| crystal | symmetry | case | expt. | method | remark | result |
|---|---|---|---|---|---|---|
| PtPb | P6₃/mmc, hexagonal | - | volume 21.49 Å³/atom (diffraction) | hybrid DFT (HSE06) | - | volume 22.0 Å^3/atom |
| WRu₂Zn | Fm3̄m, cubic | - | - | DFT-PBEsol | - | volume 13.9 Å^3/atom |
| IST | P3̄m1, trigonal | - | - | SCAN | - | DOS within ~0.2 eV of EF 0.285 states/eV per atom |
| N | C2221 | at 3 GPa | - | HSE06+D3 | - | volume 15.7 Å^3/atom |
| Ta8Ag | I4/mmm | - | - | EAM (force field) | - | volume 18.1 Å^3/atom |
| scandium(III) sulfide | C2/m, monoclinic | - | - | PET-OMat-S (machine-learned potential) | - | volume 21.4 Å^3/atom |
| kesterite Ag₂ZnSiS₄ | - | - | - | DFT-PBEsol | without LO-TO splitting | highest-frequency Γ mode without LO–TO splitting 486 cm⁻¹ |
| Ta2HfSiC4 | P3m1 | - | - | DFT-PBEsol | - | formation energy -0.02 eV per atom |
| BaScAl | P4/nmm | - | - | SevenNet-l3i5 (machine-learned potential) | doubtful: it relaxed to a cell whose proportions differ from the given one's by over 8% | second-order elastic constant C44 13.01 GPa; Poisson's ratio (Hill) 0.313; polycrystalline P-wave velocity 3.515 km s⁻¹; transverse sound velocity vt of the polycrystalline aggregate 1.835 km s⁻¹; Debye temperature ΘD from the average sound velocity 189.6 K |
| PdInBi | P6₃mc, hexagonal | - | - | DFT (r2SCAN) | - | volume 24.4 Å^3/atom |
| Sn₃GeO₈ | P4̄m2, tetragonal | under biaxial strain of +2% in the (110) plane | - | r²SCAN+D3(BJ)-ATM | - | lowest optical phonon frequency at Γ (imaginary shown as negative) 56.81 cm⁻¹; average electronic part of the relative permittivity 3.856; long-wavelength index of refraction (isotropic average) 1.964 |
| Cd₃In₂GaP₃Se₃ | Cm, monoclinic | under biaxial strain of +1.6% in the (010) plane | - | hybrid DFT (HSE06) | - | theoretical minimum direct band gap 1.215 eV; E_strain 4.842 meV per atom; average in-plane stress (tensile positive) 1.836 GPa |